- PdAuSn8 (C222), +1% biaxial strain in the (001) plane: MACE-MPA-0 (machine-learned potential) volume 25.6 Å³/atom
- Ga5AlP6 (Cm), -2% biaxial strain in the (001) plane: PET-OMAD-S+D3(BJ) (machine-learned potential) energy relative to the unstrained cell 9.301 meV/atom, mean in-plane stress, positive in tension -3.892 GPa
- Mg3Cd3S5Se (P3m1): SevenNet-l3i5 (machine-learned potential) (remark: without LO-TO splitting) highest zone-center phonon 350 cm-1
- Al8P3NAs4 (No. 160): GFN1-xTB (tight binding) shear modulus (Hill average) 30.13 GPa, Young's modulus (Hill average) 78.87 GPa, elastic constant C11 116.8 GPa, elastic constant C12 50.31 GPa, elastic constant C13 40.95 GPa, elastic constant C33 120.8 GPa
- Ge5C3 (No. 215): GGA-PBEsol formation energy 0.60 eV/atom
- KCoF3 (P4/mmm), at 4.5 GPa: r²SCAN (remark: doubtful: the run may have ended in a false, metastable or unconverged electronic or spin state) density of states within about 0.4 eV of the Fermi level 0.678 states/eV per atom, largest spin moment on one atom 2.722 μB [measured: KCoF3 (P4/mmm) at ambient pressure: ordered moment = 3.33 μB (powder, for Co, neutron diffraction)]
- niobium tetratelluride (NbTe4) (No. 124): GGA-PBE bulk modulus 33 GPa
- Ga3Al3As5Sb (No. 156), biaxially strained by -2% in the (0001) plane: GGA-PBEsol (remark: without LO-TO splitting) highest zone-center phonon 376 cm-1
- ReSeTe, atomically thin sheet: RPBE (remark: doubtful) work function 3.48 eV
- BaAuInAs2 (No. 156), uniaxially strained by +1.5% along [0001]: MACE-MPA-0 (machine-learned potential) (remark: without LO-TO splitting) highest zone-center phonon 156 cm-1
- Mg2CdZnO4 (No. 156), pressurized to 3 GPa: HSE06+D4 calculated band gap 2.53 eV
- InAl2N3 (No. 8), biaxially strained by +1.6% in the (100) plane: GGA-PBE volume 12.5 Å³/atom